Calculations on Ti2MoMn intermetallic in #225 (double counting: fixed, bands: r2scan, kelvin: 300) with r²SCAN+DMFT at 300 K with a fixed double counting, paramagnetic yield a band gap of the paramagnetic state from DMFT of 0.0 eV, a largest long-lived local moment along one axis in paramagnetic DMFT of 1.05 μB and a max. local √⟨m_z²⟩ (DMFT) of 2.34 μB. With r²SCAN, we obtain for Ca2Gd2O5 in Cmcm a net spin moment of 0.00 μB/atom. Calculations on BiCu2InTe4 in R-3m with r²SCAN+rVV10 yield an E_f of -0.18 eV/atom. Calculations on the (0001) facet of titanium carbide (TiC8) in #191 with r²SCAN yield a work function Φ of 3.46 eV. Calculations on tungsten boride (WB6) in #167 with r²SCAN yield an E_f of -0.10 eV/atom. Calculations on orthorhombic perovskite sodium metaantimonate with r²SCAN yield a bulk modulus B_0 of 150 GPa. With r²SCAN+rVV10, we obtain for TbTiVN4 in P-1 a mass per unit volume of 5.51 g/cm³ and a formation energy with respect to competing phases of 27 meV per atom. With r²SCAN+U, we obtain for double perovskite La2CoIrO6 an E_f of -2.50 eV/atom. With r²SCAN, by a search for non-collinear orders, we obtain for Fe1 Mg1 Ni1 O6 Ru1 in #146 a total magnetic moment allowing for noncollinear order of 6.00 μB per formula unit. With r²SCAN+rVV10, we obtain for Bi2 Sb1 Te6 Y1 in #10 a net spin moment of 0.00 μB/atom. With PBEsol, we obtain for Ti2MnAl5 intermetallic in #123 a modulus of elasticity in shear of 89 GPa and a modulus of elasticity in tension of 214 GPa. Calculations on Co1 Cu1 Fe1 S4 Zn1 in #7 with r²SCAN+rVV10 yield a calculated band-gap energy of 0.52 eV. With r²SCAN, we obtain for sodium iron sulfide (NaFeS2) in #122 a mass per unit volume of 2.60 g/cm³, a formation energy with respect to competing phases of -1 meV per atom and an E_coh per atom of 3.82 eV/atom. Calculations on vanadium tungsten chloride (V2W2Cl9) in #1 with r²SCAN yield a calculated direct gap E_g^dir of 0.09 eV. Calculations on Zr2CO2 in P-3m1 with r²SCAN+rVV10 yield a mass per unit volume of 6.35 g/cm³, a formation energy with respect to competing phases of 77 meV per atom, an E_coh per atom of 7.69 eV/atom and a density of states at the Fermi energy of 0.05 per eV per atom. With r²SCAN, we obtain for the (10-10) facet of cobalt aluminum silicide (Co2Al2Si) in #164 (spin-unpolarized) a surface energy γ of 2.16 J m-2. Calculations on Al3 Cd1 Ir1 Li2 Pt1 in #25 with r²SCAN+rVV10 yield a net spin moment of 0.00 μB/atom. With HSE06, we obtain for Ba1 La4 O24 Re8 Sr1 in #6 a mass per unit volume of 8.93 g/cm³ and a formation energy with respect to competing phases of 95 meV per atom. Calculations on Sc2 Se1 Te2 in #60 with r²SCAN+rVV10 yield a calculated direct gap E_g^dir of 0.99 eV. Calculations on hafnium titanate in #88 with r²SCAN yield an E_f of -3.54 eV/atom. As measured, HfTiO4 (orthorhombic alpha-PbO2 type, disordered, Pbcn) has a formation enthalpy of -2034 kJ/mol (powder, 298 K, oxide-melt solution calorimetry with tabulated oxide enthalpies). Calculations on scandium hafnium nitride (Sc2HfN) in #166 with r²SCAN yield a mean atomic volume of 17.5 Å^3/atom. Calculations on Mo1 O5 Si1 in #14 with r²SCAN+rVV10 yield a net spin moment of 0.00 μB/atom. With r²SCAN, we obtain for BeWN2 in R3m an E_f of -0.91 eV/atom. With r²SCAN+rVV10, we obtain for Bi2SiS5 in P-1 a mass per unit volume of 4.85 g/cm³, a formation energy with respect to competing phases of 34 meV per atom and an E_coh per atom of 3.69 eV/atom.